DFT results

PBEsol predicts that ZnSnBaSb2 (Cmc21) has a volume of 30.0 Å³ per atom.
LDA gives B11 TiAu (P4/nmm) a volume of 16.1 Å³ per atom. In the lab, TiAu (Pm-3m) shows a volume of 17.23 Å³/atom (diffraction).
PET-MAD-S 1.6 (machine-learned potential) gives VBaN3 (Cmcm) (under an applied pressure of 16 GPa) a volume of 13.7 Å³ per atom.
AM05 gives RhNaRb2I4Br2 (C2/m) a volume of 40.2 Å³ per atom.
LDA gives HfBa6O8 (Fm-3m) a volume of 19.8 Å³ per atom.
MACE-MPA-0 (machine-learned potential) predicts that HfCaGeO5 (C2/c) (+1% (001) biaxial strain) has a volume of 13.9 Å³ per atom.
SevenNet-0+D3(BJ) (machine-learned potential) gives Li2CsCl3 (Immm) (remark: doubtful: it relaxed to a cell whose proportions differ from the given one's by over 8%) a volume of 23.8 Å³ per atom.
optB88-vdW predicts that Pb2SeTe (R-3m) (-3% (0001) biaxial strain) has a volume of 32.8 Å³ per atom.
r²SCAN+SOC predicts that AuRb2Cl (Cmcm) has a volume of 36.6 Å³ per atom.
HSE06 predicts that Pt3Al (Pm-3m) (-1.6% biaxial strain in the (110) plane) has a volume of 14.4 Å³ per atom.
r2SCAN predicts that InAuTe4 (C2/m) (+1.5% (001) biaxial strain) has a volume of 31.0 Å³ per atom.
PBEsol predicts that Nb3Au (Pm-3n) has a volume of 17.3 Å³ per atom. Experiment gives it a volume of 17.73 Å³/atom (diffraction).